Calculated properties

GeS<sub>2</sub> (space group #137); r2SCAN+rVV10 (remark: without LO-TO splitting); highest phonon wavenumber at q = 0 (without LO–TO splitting) 463 cm^-1
Ba<sub>5</sub>V<sub>5</sub>O<sub>14</sub> (space group #12); PBEsol+U (remark: has imaginary modes; without LO-TO splitting); highest phonon wavenumber at q = 0 (without LO–TO splitting) 850 cm^-1
Fe<sub>4</sub>OF<sub>6</sub> (space group #137); r2SCAN+U (remark: without LO-TO splitting); highest phonon wavenumber at q = 0 (without LO–TO splitting) 504 cm^-1
MgZnGe2O6 (space group C2/c); r2SCAN meta-GGA (remark: without LO-TO splitting); highest phonon wavenumber at q = 0 (without LO–TO splitting) 842 cm^-1
Ca<sub>2</sub>AgO<sub>3</sub> (space group #12); r2SCAN meta-GGA (remark: has imaginary modes; without LO-TO splitting); highest phonon wavenumber at q = 0 (without LO–TO splitting) 478 cm^-1
LaHICl (space group P63mc); r2SCAN+rVV10 (remark: without LO-TO splitting); highest phonon wavenumber at q = 0 (without LO–TO splitting) 983 cm^-1
Ba2TiSe4 (space group P21/m); r2SCAN+rVV10 (remark: without LO-TO splitting); highest phonon wavenumber at q = 0 (without LO–TO splitting) 370 cm^-1
La<sub>2</sub>PdGa<sub>12</sub> (space group #125); r2SCAN meta-GGA (remark: has imaginary modes; without LO-TO splitting); highest phonon wavenumber at q = 0 (without LO–TO splitting) 248 cm^-1
Ag<sub>2</sub>AuPS<sub>4</sub> (space group #42); r2SCAN meta-GGA (remark: has imaginary modes; without LO-TO splitting); highest phonon wavenumber at q = 0 (without LO–TO splitting) 563 cm^-1
BiTaO4 (space group P-1); r2SCAN meta-GGA (remark: without LO-TO splitting); highest phonon wavenumber at q = 0 (without LO–TO splitting) 913 cm^-1
Ba<sub>3</sub>Mn<sub>2</sub>O<sub>8</sub> (space group #166); PBEsol+U (remark: without LO-TO splitting); highest phonon wavenumber at q = 0 (without LO–TO splitting) 821 cm^-1
CaRuO<sub>3</sub> (space group #182); r2SCAN meta-GGA (remark: has imaginary modes; without LO-TO splitting); highest phonon wavenumber at q = 0 (without LO–TO splitting) 682 cm^-1
cubic double perovskite BaBiO<sub>3</sub>; r2SCAN meta-GGA (remark: has imaginary modes; without LO-TO splitting); highest phonon wavenumber at q = 0 (without LO–TO splitting) 530 cm^-1; vs expt.: BaBiO3 (monoclinic distorted perovskite, C2/m): highest zone-centre phonon = 570 cm⁻¹ (Raman scattering)
Cs<sub>2</sub>Cu<sub>2</sub>TiSe<sub>4</sub> (space group #132); r2SCAN+rVV10 (remark: without LO-TO splitting); highest phonon wavenumber at q = 0 (without LO–TO splitting) 347 cm^-1
hexagonal GdInO<sub>3</sub>; r2SCAN meta-GGA (remark: without LO-TO splitting); highest phonon wavenumber at q = 0 (without LO–TO splitting) 634 cm^-1; vs expt.: highest zone-centre phonon = 607 cm⁻¹ (powder, Raman scattering)
La<sub>3</sub>In<sub>2</sub>Ga<sub>3</sub>O<sub>12</sub> (space group #230); r2SCAN meta-GGA (remark: without LO-TO splitting); highest phonon wavenumber at q = 0 (without LO–TO splitting) 684 cm^-1
ferroelectric RbH<sub>2</sub>PO<sub>4</sub>; r2SCAN meta-GGA (remark: without LO-TO splitting); highest phonon wavenumber at q = 0 (without LO–TO splitting) 2629 cm^-1
Ba<sub>4</sub>CrPa<sub>3</sub>O<sub>12</sub> (space group #229); r2SCAN meta-GGA (remark: has imaginary modes; without LO-TO splitting); highest phonon wavenumber at q = 0 (without LO–TO splitting) 606 cm^-1
wurtzite-stannite Ag<sub>2</sub>ZnSiS<sub>4</sub>; r2SCAN meta-GGA (remark: without LO-TO splitting); highest phonon wavenumber at q = 0 (without LO–TO splitting) 527 cm^-1
Te<sub>2</sub>Se (space group #160); r2SCAN+rVV10 (remark: without LO-TO splitting); highest phonon wavenumber at q = 0 (without LO–TO splitting) 203 cm^-1
Er<sub>4</sub>Rh<sub>7</sub>Sb<sub>6</sub> (space group #229); r2SCAN meta-GGA (remark: without LO-TO splitting); highest phonon wavenumber at q = 0 (without LO–TO splitting) 218 cm^-1
Sc<sub>6</sub>Sn<sub>2</sub>O (space group #164); r2SCAN meta-GGA (remark: without LO-TO splitting); highest phonon wavenumber at q = 0 (without LO–TO splitting) 369 cm^-1
Ca<sub>3</sub>Ag<sub>2</sub>Al<sub>7</sub> (space group #166); r2SCAN meta-GGA (remark: without LO-TO splitting); highest phonon wavenumber at q = 0 (without LO–TO splitting) 363 cm^-1
Cs<sub>2</sub>NiO<sub>2</sub> (space group #139); r2SCAN+U+rVV10 (remark: without LO-TO splitting); highest phonon wavenumber at q = 0 (without LO–TO splitting) 837 cm^-1